Simulation summary

When orthorhombic Th₃Co₂Ge₇ (space group Cmmm, No. 65) is calculated with r²SCAN, the calculated electronic band gap is 0.00 eV. When Li4CuAlSe4 (space group I-42m) is calculated with r2SCANh, the calculated electronic band gap is 3.08 eV. When rhombohedral KTl₃CrF₅ (space group R32, No. 155) is calculated with r2SCAN+U, the calculated electronic band gap is 0.99 eV. We ran DD-RSH-CAM with spin-orbit coupling on orthorhombic thallium lead trichloride (space group Cmcm, No. 63) and found that its calculated electronic band gap is 3.98 eV. We ran HSE on trigonal barium zincate (space group P3₁21, No. 152) and found that its calculated electronic band gap is 3.98 eV. When rhombohedral CsPt₂S₃ (space group R3̄m, No. 166) is calculated with HSEsol, the calculated electronic band gap is 2.24 eV. We ran HSE on monoclinic Sr₂Hf₂Ta₂O₁₁ (space group P2₁/c, No. 14) and found that its calculated electronic band gap is 5.25 eV. When Na2NiO2 (space group I4/mmm) is calculated with HSE, the calculated electronic band gap is 3.43 eV. We ran r²SCAN on Ba2SrNb2O8 (space group R-3m) and found that its calculated electronic band gap is 5.09 eV. We ran r2SCAN+rVV10 on Cs3TeCl (space group P63/mmc) and found that its calculated electronic band gap is 2.67 eV. When hexagonal Li₂NiGe (space group P6₃/mmc, No. 194) is calculated with r²SCAN, the calculated electronic band gap is 0.00 eV. We ran GGA-PBE on hexagonal Pd₃Pt₃Ga₂Si (space group P6̄2m, No. 189) and found that its calculated electronic band gap is 0.00 eV. We ran r²SCAN on orthorhombic Li₄Nb₂O₅ (space group Pmm2, No. 25) and found that its calculated electronic band gap is 1.47 eV. We ran HSE on hexagonal LiIrP₂ (space group P6₃/mmc, No. 194) and found that its calculated electronic band gap is 0.36 eV. We ran HSE on K2VAsO5 (space group Pm) and found that its calculated electronic band gap is 2.66 eV. When tetragonal cesium periodate (space group I4₁/amd, No. 141) is calculated with G0W0 with spin-orbit coupling, the calculated electronic band gap is 6.72 eV. We ran HSE on orthorhombic BiCuS₂ (space group Pnma, No. 62) and found that its calculated electronic band gap is 1.32 eV. Experimentally, BiCuS2 (Pnma) has a band gap of 1.65 eV (approximate value). When Li2MgTiO4 (space group P2/c) is calculated with HSE, the calculated electronic band gap is 4.99 eV. We ran HSE on cubic potassium hexafluorosilicate (space group Fm3̄m, No. 225) and found that its calculated electronic band gap is 9.59 eV. As measured, it has an optical gap of 9.6 eV (powder, 7.3 K, exciton peak in synchrotron VUV luminescence excitation spectrum). We ran HSE on SD-Li₂PO₂N and found that its calculated electronic band gap is 7.57 eV. When tetragonal MgTi₂O₄ (space group I4₁/a, No. 88) is calculated with r2SCAN+U+rVV10, the calculated electronic band gap is 0.91 eV. When orthorhombic perovskite samarium nickelate is calculated with GGA-PBE (remark: 4f levels left out), the calculated electronic band gap is 0.00 eV. We ran HSE on orthorhombic K₃PdP₂I (space group Cmcm, No. 63) and found that its calculated electronic band gap is 1.89 eV. When tetragonal PdTeI (space group P4₂/mmc, No. 131) is calculated with rev-vdW-DF2, the calculated electronic band gap is 0.00 eV. We ran HSE on tetragonal Rb₂HgS₂ (space group I4/mmm, No. 139) and found that its calculated electronic band gap is 3.04 eV. We ran r2SCAN+rVV10 on monoclinic cadmium metaborate (space group C2/c, No. 15) and found that its calculated electronic band gap is 4.03 eV. We ran r2SCAN+U+rVV10 on RbVF3 (space group Pm-3m) and found that its calculated electronic band gap is 3.20 eV. When RbLiMnO2 (space group Amm2) is calculated with r²SCAN, the calculated electronic band gap is 1.05 eV. When Rb2NiMnBr6 (space group Fm-3m) is calculated with r2SCAN+U+rVV10, the calculated electronic band gap is 1.82 eV. When tetragonal NdPS₄ (space group I4₁/acd, No. 142) is calculated with HSE (remark: 4f levels left out), the calculated electronic band gap is 3.30 eV. When tetragonal HgZnGeS₄ (space group I4̄, No. 82) is calculated with HSE, the calculated electronic band gap is 2.75 eV. We ran r2SCAN+rVV10 on monoclinic FeMoCl₆ (space group Cc, No. 9) and found that its calculated electronic band gap is 0.42 eV.